At the r2SCAN meta-GGA level, Ni<sub>3</sub>Fe<sub>3</sub>V<sub>2</sub> (Pmmm) (remark: doubtful) shows a lattice constant a of 3.560 Å, a lattice constant b of 3.611 Å, a lattice constant c of 7.138 Å, a density of 8.063 g/cm³ and a mean distance to the nearest neighbour of 2.502 Å.
At the evGW0@PBEsol level, Mg2SiTe4 (I-42m) shows a calculated smallest direct gap of 3.219 eV.
At the LDA (VWN) level, Ga<sub>2</sub>CoRh<sub>4</sub>Mg (P4/mmm) shows a density of states within about 0.2 eV of the Fermi level of 0.831 states/eV per atom, a spin polarisation near the Fermi level of -56.91 % and a largest spin moment on one atom of 1.945 μB.
According to r2SCAN meta-GGA, AZTS (Ag<sub>2</sub>ZnSnS<sub>4</sub>) (Aem2) (remark: doubtful: it includes the strain energy of another functional's geometry) has an energy relative to the I-42m order of -3.726 meV/atom.
According to PBE0, HgMg2S3 (P3m1) (on the lattice of PbMg2S3) has a calculated smallest direct gap of 2.271 eV.
According to HSE12, HfPbS<sub>3</sub> (R-3) has a calculated smallest direct gap of 2.740 eV and a median energy of the optical transitions of 5.092 eV.
According to DFT (PBEsol), Mn<sub>4</sub>LaCaGe<sub>4</sub> (P4/mmm) has a lowest optical phonon at the zone centre (negative if imaginary) of 90.14 cm⁻¹.
At the EAM (force field) level, Co5Ni3Cu2 (Amm2) shows a shear modulus (Hill average) of 67.98 GPa, a Young's modulus (Hill average) of 179.5 GPa, a Poisson's ratio (Hill average) of 0.321, a longitudinal speed of sound in a polycrystal of 5.391 km/s, a transverse speed of sound in a polycrystal of 2.771 km/s and an elastic Debye temperature of 412.8 K.
At the r2SCAN+D3(BJ) level, C<sub>12</sub>H<sub>12</sub>S<sub>4</sub> (P2<sub>1</sub>/c) (under 4 GPa pressure) shows an electron effective mass of 5.63 electron masses.
According to HSEsol, Ac2O3 (P-3m1) (-3% biaxial strain in the (0001) plane, other dimensions held) has a calculated band gap of 4.93 eV.
According to r2SCAN meta-GGA, BaTiSe3 (Pm-3m) has a formation energy of -1.67 eV per atom.
According to SOGGA11, tetragonal silver gallium disulfide (uniaxial [100] strain of +3%) has an energy relative to the unstrained cell of -9.704 meV/atom and a uniaxial stress, positive in tension of 0.841 GPa.
According to DFT (PBEsol), Li2AuTaSe2S2 (Fmm2) (on the lattice of Li2AgTaSe2S2) has a hole mass (harmonic mean over directions) of 0.975 m_e.
When unstrained MgGeO3 (Pbca) is measured, the optical gap is 5.68 eV (polycrystal, 295 K, diffuse reflectance). According to HSE06 hybrid DFT, orthoenstatite-type magnesium metagermanate (biaxially strained by -1.5% in the (001) plane) has a calculated band gap of 5.11 eV.
At the r2SCAN meta-GGA level, PbSnPd<sub>5</sub> (P4/mmm) shows a density of 11.35 g/cm³, a mean distance to the nearest neighbour of 2.779 Å, a lattice constant a of 4.052 Å, a lattice constant c of 7.644 Å and a mean distance from the Pb site to its 8 nearest neighbours of 2.771 Å.
At the TPSS level, WTa<sub>3</sub>As<sub>4</sub> (Cc) (remark: doubtful: it includes the strain energy of another functional's geometry) shows a formation energy of -0.36 eV per atom.
At the r2SCAN meta-GGA level, RhIrCr<sub>6</sub> (Pm-3) (under biaxial strain of +2% in the (001) plane, other dimensions fixed) (remark: doubtful) shows an energy relative to the unstrained cell of 19.12 meV/atom.
According to LDA+U+SOC, HoAs<sub>2</sub>O<sub>4</sub>Cl (P4/mmm) has a largest spin moment on one atom of 3.790 μB and a largest orbital moment on one atom, in size of 5.023 μB.
At the AK13 level, C<sub>4</sub>H<sub>5</sub>N<sub>2</sub>O<sub>3</sub>P (P2<sub>1</sub>/c) (under 3 GPa pressure) (remark: doubtful) shows a hole mass (harmonic mean over directions) of 4.434 m_e.
At the HSE06 hybrid DFT level, In<sub>4</sub>C<sub>3</sub> (R-3m) shows a calculated band gap of 0.00 eV.
At the LDA (VWN) level, GaCo<sub>3</sub>Ge<sub>2</sub> (P6/mmm) shows a magnetic moment of 0.07 μB per atom.
According to r2SCAN meta-GGA, Ru<sub>3</sub>Ag<sub>3</sub>Co<sub>2</sub> (Amm2) (remark: doubtful: it includes the strain energy of another functional's geometry) has a formation energy of 0.48 eV per atom.
According to r2SCAN meta-GGA, MgSbTe2I (C2/m) has a volume of 33.6 Å³ per atom.
At the r2SCAN meta-GGA level, Be<sub>6</sub>Cd<sub>2</sub>S<sub>5</sub>Te<sub>3</sub> (P3m1) shows a density of 4.256 g/cm³, a mean distance to the nearest neighbour of 2.260 Å, a lattice constant a of 3.801 Å, a lattice constant c of 25.63 Å and a mean distance from the Be site to its 4 nearest neighbours of 2.299 Å.
At the PET-OMAD-S (machine-learned potential) level, Al<sub>3</sub>Nb<sub>4</sub> (I4/mmm) shows a formation energy of -0.14 eV per atom.
At the PET-OMat-S (machine-learned potential) level, SnGaAgSe<sub>4</sub> (Imma) shows a formation energy of -0.33 eV per atom.
According to WC, InTlF<sub>6</sub> (R-3) (remark: doubtful) has a hole mass (harmonic mean over directions) of 2.164 m_e.
According to r2SCAN meta-GGA, SrMg2Sb2O8 (R-3) (+1.5% biaxial strain in the (0001) plane) has a hole mass (harmonic mean over directions) of 2.834 m_e, an energy relative to the unstrained cell of 3.253 meV/atom and a mean in-plane stress, positive in tension of 2.750 GPa.
According to rVV10, C<sub>46</sub>H<sub>26</sub>Br<sub>6</sub>N<sub>8</sub>O<sub>12</sub> (P-1) (under 1.5 GPa pressure) has a volume of 10.5 Å³ per atom.
Experimentally, unstrained Pt3Co (Pm-3m) has an ordered moment of 1.64 μB (for Co, polarized neutron diffraction). According to mTASK, L12 Pt<sub>3</sub>Co (biaxially strained by -1% in the (110) plane) has a density of states within about 0.2 eV of the Fermi level of 0.676 states/eV per atom, a mean Fermi velocity of 4.780 10⁵ m/s, a spin polarisation near the Fermi level of -11.55 % and a largest spin moment on one atom of 2.378 μB.
At the DFT-LDA level, half-Heusler ErNiBi (F-43m) shows a magnetic moment of 0.91 μB per atom.
At the r2SCAN meta-GGA level, Ga<sub>4</sub>Zr<sub>4</sub>TiHf (P4/m) shows a lattice constant a of 7.156 Å, a density of 7.457 g/cm³ and a mean distance to the nearest neighbour of 2.679 Å.